First-principles data

formula, symmetry, system, theory, remark, result, expt.
Sr2HfS4, "Pbam, No. 55", "(100) face, slab thickness = 10.9 Å", HSE, -, computed band-gap energy 2.35 eV, -
BaSrMgIn, F-43m, -, HSE, -, DOS near E_F (about ±0.2 eV) 0.697 states/eV per atom; average Fermi velocity 4.683 10⁵ m/s, -
Co3PdNi, "R3m, No. 160", "(11-20) face, slab thickness = 5.1 Å", HSE, "doubtful: the run may have ended in a false, metastable or unconverged electronic or spin state", DOS near E_F (about ±0.2 eV) 0.197 states/eV per atom; spin polarization ratio near the Fermi energy 10.49 %; largest on-site spin moment 2.287 Bohr magnetons, -
Ta4Nb4CN3, "P3m1, No. 156", -, HSE12s, -, DOS near E_F (about ±0.4 eV) 0.351 states/eV per atom, -
U2SiGeO8, "I-4, No. 82", -, LDA (VWN), -, largest on-site spin moment 1.726 Bohr magnetons, -
hexagonal YInO3, "P63cm, No. 185", -, r²SCAN+SOC, -, computed largest gap near E_F 2.631 eV; computed energy gap between occupied and unoccupied states 2.631 eV, "band gap 3.8 eV (powder, diffuse reflectance edge)"
CaCuAs, "P31m, No. 157", "neutral Ca vacancy defect, 27-atom supercell, referenced to the pure elements", r²SCAN, -, formation energy 3.58 eV, -
KBiS2, "P-3m1, No. 164", -, r²SCAN, -, computed minimum direct energy gap 2.065 eV, "KBiS2 (alloy, Fm-3m): band gap 1.23 eV (diffuse reflectance)"
GaAl2BP4, "P3m1, No. 156", "neutral antisite Ga on the P sublattice (next to 1 B), 32-site supercell", GGA-PBEsol, doubtful, cell spin magnetic moment 0.204 Bohr magnetons; largest on-site spin moment 0.034 Bohr magnetons, -
Ba6PtS5, "C2/m, No. 12", "P-for-S substitution (site 3 of 3), substituted fraction x = 1/15", rMS-RPBEl, "doubtful: differences from other cells or methods may come from unequal k-meshes, smearings or other settings", largest on-site spin moment 0.312 Bohr magnetons, -
Cu2CdGeS3Te, "Cm, No. 8", -, r²SCAN+SOC, -, hole effective mass (harmonic mean over directions) 0.318 m_e, -
PtNb2S4Se2, "C2/m, No. 12", "isolated sheet, 2 layers thick", SOGGA, -, computed band-gap energy 0.00 eV, -
Cd3Hg2STe4, "P1, No. 1", "(010) face, slab thickness = 4.5 Å", GGA-PBEsol, -, surface energy σ 0.20 J/m², -
BaAl2O4, "C2, No. 5", -, r²SCANh, -, computed band-gap energy 5.37 eV, "BaAl2O4 (P63): optical gap 6.5 eV (roughly, at 10 K, by ultraviolet excitation spectroscopy, on a powder)"
Sr2Cu2ZnO2Se2, I4/mmm, "(100) surface, 6.0 Å film", r²SCAN, -, computed band-gap energy 0.46 eV, bulk Sr2Cu2ZnO2Se2 (I4/mmm): band gap 2.2 eV
Fr2WBr6, "Fm-3m, No. 225", "(111) face, slab thickness = 12.3 Å", r²SCAN, -, avg. NN distance r_NN 2.824 Å; film thickness measured between the outermost atomic centers 9.274 Å; shortest interatomic distance 2.535 Å, -